Computed values

Formula; Space group; System; lab value; Functional; Remark; Volume [Å3/atom]
Al3In2As3P2; Imm2; -; -; DFT-PBEsol; -; 23.8
Ru3CoY2P4; C222; +1% (001) biaxial strain; -; DFT-r2SCAN; -; 15.3
Au5Ge; C2/m; -; -; DFT-HSE06; doubtful: it relaxed to a cell whose proportions differ from the given one's by over 8%; 17.6
Cs2SrCd2S4; C2/m; -; -; DFT-PBEsol; -; 29.3
InGa3AsSb3; R3m; -; -; DFT-PBEsol; -; 28.5
stannite-type SnCdCu2S4; -; at 1.5 GPa; -; revPBE0; -; 21.4
KRhSe2; R3m; +3% biaxial strain in the (0001) plane; -; DFT-HSE06; -; 23.7
LaYGaIn; F-43m; -; -; DFT-HSE06; -; 26.9
PdTa; P4/nmm; +3% (001) biaxial strain; -; DFT-r2SCAN; -; 16.9
BiZn2ScO6; R3; -; -; r²SCAN+D3(BJ)-ATM; -; 11.6
Cu2CdSnS2Se2; C2; +0.75% biaxial strain in the (001) plane; -; DFT (LDA); -; 21.8
GaCu3Ti2; P4/mmm; -; -; DFT-r2SCAN; -; 13.9
Au3Pd; P63/mmc; -; -; AM05; -; 16.3
CaNiC2; Amm2; -; -; DFT-r2SCAN; -; 12.5
ordered AlAs0.4P0.6; R3m; -1.5% (0001) biaxial strain; -; DFT-PBEsol; -; 20.9
AgCuPbGeS3Se; P1; -; -; DFT-HSE06; -; 23.4
AlGa3InN5; R3m; -; -; PET-OMAD-S (machine-learned potential); -; 12.0
ordered Cd0.5Zn0.5Te; R3m; -; -; DFT-PBEsol; -; 31.0
Ag8SF6; R-3; +1% (10-10) biaxial strain; -; r²SCANh+SOC; -; 16.0
MgCdO2; R-3m; +1.6% biaxial strain in the (0001) plane; -; DFT-PBEsol; -; 11.4
Cs2PdF6; P-3m1; at 5 GPa; Cs2PdF6 (Fm-3m) at ambient pressure: volume 20.25 Å³/atom (diffraction); DFT-r2SCAN; -; 16.2
cuprite Cu2O; -; -; volume 12.96 Å³/atom (diffraction); rSCAN; -; 12.8
ZnSc2Mg2; I4/mmm; -; -; DFT-PBEsol; doubtful: it relaxed to a cell whose proportions differ from the given one's by over 8%; 20.9
K2Fr2BrCl3; Pm; -; -; DFT-PBEsol; -; 37.9